First-principles data

We ran LDA on Ni5Se8 (C2/m) and found that its electronic density of states near the Fermi level (within about 0.4 eV) is 0.603 states/eV per atom. We ran PBE on hollandite KIr₄O₈ (I4/m) (-1% (001) biaxial strain) (remark: doubtful) and found that its electronic density of states near the Fermi level (within about 0.4 eV) is 0.532 states/eV per atom. When TaMoS3Se (P-3m1) is calculated with PBE+D3(BJ), the electronic density of states near the Fermi level (within about 0.4 eV) is 0.333 states/eV per atom. When GeCo (Pm-3m) ((001)-layered antiferromagnetic order) is calculated with r²SCAN, the electronic density of states near the Fermi level (within about 0.4 eV) is 0.440 states/eV per atom and the max. atomic spin moment m_s is 0.998 μB. We ran LDA on ordered PtS₀.₇₅Se₁.₂₅ (P3m1) (-1.6% (0001) biaxial strain) and found that its electronic density of states near the Fermi level (within about 0.4 eV) is 0.224 states/eV per atom. When Mo₃Si₅C₈ (P3m1) (+0.75% (0001) biaxial strain) is calculated with rSCAN, the electronic density of states near the Fermi level (within about 0.4 eV) is 0.385 states/eV per atom. When manganese boride (MnB₂) (P6/mmm) (+1.5% (0001) biaxial strain) is calculated with PBEsol, the electronic density of states near the Fermi level (within about 0.4 eV) is 0.254 states/eV per atom, the max. atomic spin moment m_s is 2.147 μB, the E(ε) − E(0) is 6.515 meV atom⁻¹ and the mean in-plane stress σ_∥ (positive = tensile) is 9.454 GPa. Measurements on unstrained MnB2 (P6/mmm) find an ordered moment of 2.6 μB (powder, for Mn, neutron diffraction). When rubidium tantalum fluoride (RbTaF₃) (Pm-3m) (in the RbVF₃ lattice) is calculated with PBE (remark: doubtful: a missing or small moment may come from starting with too little spin, or none), the electronic density of states near the Fermi level (within about 0.4 eV) is 0.859 states/eV per atom, the single-crystal elastic constant C11 is 194.2 GPa, the single-crystal elastic constant C12 is 72.40 GPa and the single-crystal elastic constant C44 is -15.91 GPa.